DFT results

Calculations on V3NbFe2 in P4/mmm with SevenNet-0 (machine-learned potential) (remark: doubtful: it relaxed to a cell whose proportions differ from the given one's by over 8%) yield a volume of 13.2 Å³/atom. Calculations on Y2Zn2Pb in P4/mbm with DFT-PBEsol yield a volume of 22.5 Å³/atom. Calculations on Mo2Fe3Co in P63/mmc with DFT-PBEsol yield a volume of 11.7 Å³/atom. Calculations on carbon diselenide in R-3c with r²SCAN+D3(BJ) yield a volume of 29.5 Å³/atom. Calculations on BaPbSn2O6 in P4/mmm with MACE-MPA-0 (machine-learned potential) yield a volume of 14.3 Å³/atom. With DFT (LDA), we obtain for Li2SnGeS4 in Cm a volume of 19.5 Å³/atom. With DFT-HSE06, we obtain for ordered KAl0.5Ga0.5Se2 in C2 (C2-type order, 33% pairs of dissimilar atoms) a volume of 31.1 Å³/atom. With EAM (force field), we obtain for W2Co3Al3 in P4mm (remark: doubtful: it relaxed to a cell whose proportions differ from the given one's by over 8%) a volume of 14.7 Å³/atom. With DFT-PBEsol, we obtain for InTlF6 in R-3 a volume of 15.6 Å³/atom. With DFT-r2SCAN, we obtain for Na2CrO4 in R-3 (+1% biaxial strain in the (0001) plane) a volume of 15.1 Å³/atom. Measurements on unstrained Na2CrO4 (Cmcm) find a volume of 13.84 Å³/atom (diffraction). With DFT-PBEsol, we obtain for VTaS4 in P2/c a volume of 17.4 Å³/atom. Calculations on Sc5P4S in I4/mmm (under an applied pressure of 9 GPa) with PET-OMAD-S (machine-learned potential) yield a volume of 16.5 Å³/atom. Calculations on HfRhGa in P-62m with DFT-r2SCAN yield a volume of 16.5 Å³/atom. With DFT-PBEsol, we obtain for BiSbS3 in Cc a volume of 24.1 Å³/atom. With DFT-PBEsol, we obtain for ZrPt6Ag in P4/mmm (-1.2% biaxial strain in the (001) plane) a volume of 15.5 Å³/atom. Calculations on CdN3 in P21/c with HSE06+D3 yield a volume of 15.4 Å³/atom. Calculations on Ga4BP5 in R3m (under an applied pressure of 9 GPa) with DFT-r2SCAN yield a volume of 17.1 Å³/atom. With DFT-PBEsol, we obtain for BaZnSb2 in P4/nmm (+1.6% (001) biaxial strain) a volume of 29.4 Å³/atom. Calculations on CsLaS2 in R-3m (-0.8% (11-20) biaxial strain) with DFT-PBEsol yield a volume of 31.2 Å³/atom. Calculations on C8H4Cl2N2 in C2/c (under an applied pressure of 8 GPa) with rVV10 yield a volume of 9.3 Å³/atom. Measurements on C8H4Cl2N2 (C2/c) at ambient pressure find a volume of 12.25 Å³/atom (120 K, diffraction). Calculations on Se2Te in C2 with rev-vdW-DF2 yield a volume of 27.5 Å³/atom. Calculations on Sc4ZrAg in P4/mmm (+2.4% biaxial strain in the (001) plane) with DFT-r2SCAN yield a volume of 23.5 Å³/atom. With rVV10, we obtain for CFN in Imm2 (at 3 GPa) a volume of 12.9 Å³/atom. With MACE-MPA-0+D3(BJ) (machine-learned potential), we obtain for silicon tetrahydride in C2/c (under an applied pressure of 6 GPa) (remark: doubtful: it relaxed to a cell whose proportions differ from the given one's by over 8%) a volume of 8.8 Å³/atom. Calculations on Sc3ZrNi2 in P4/mmm with SOGGA11 yield a volume of 19.5 Å³/atom. With OFR2, we obtain for Cr2O in Pbcn a volume of 9.5 Å³/atom. Calculations on PrPtPdIn in P63mc with DFT-PBEsol yield a volume of 20.4 Å³/atom. With DFT-r2SCAN, we obtain for La4Ti3O12 in R-3 (-3% (11-20) biaxial strain) a volume of 11.9 Å³/atom. In the lab, unstrained La4Ti3O12 (R-3) shows a volume of 12.33 Å³/atom (diffraction). With rev-vdW-DF2, we obtain for B2 RhGa in Pm-3m a volume of 13.7 Å³/atom. When it is measured, the volume is 13.55 Å³/atom (diffraction). With DFT-r2SCAN, we obtain for Ag2HgGeSe2Te2 in P1 a volume of 29.4 Å³/atom. With DFT-r2SCAN, we obtain for sodium aluminum hexafluoride in I4/mmm a volume of 14.1 Å³/atom. Measurements on Na3AlF6 (P21/c) find a volume of 11.72 Å³/atom (diffraction). Calculations on RhNiPt2Al4 in Imm2 (-1.6% uniaxial strain along [010]) with MACE-MPA-0 (machine-learned potential) (remark: doubtful: it relaxed to a cell whose proportions differ from the given one's by over 8%) yield a volume of 13.7 Å³/atom.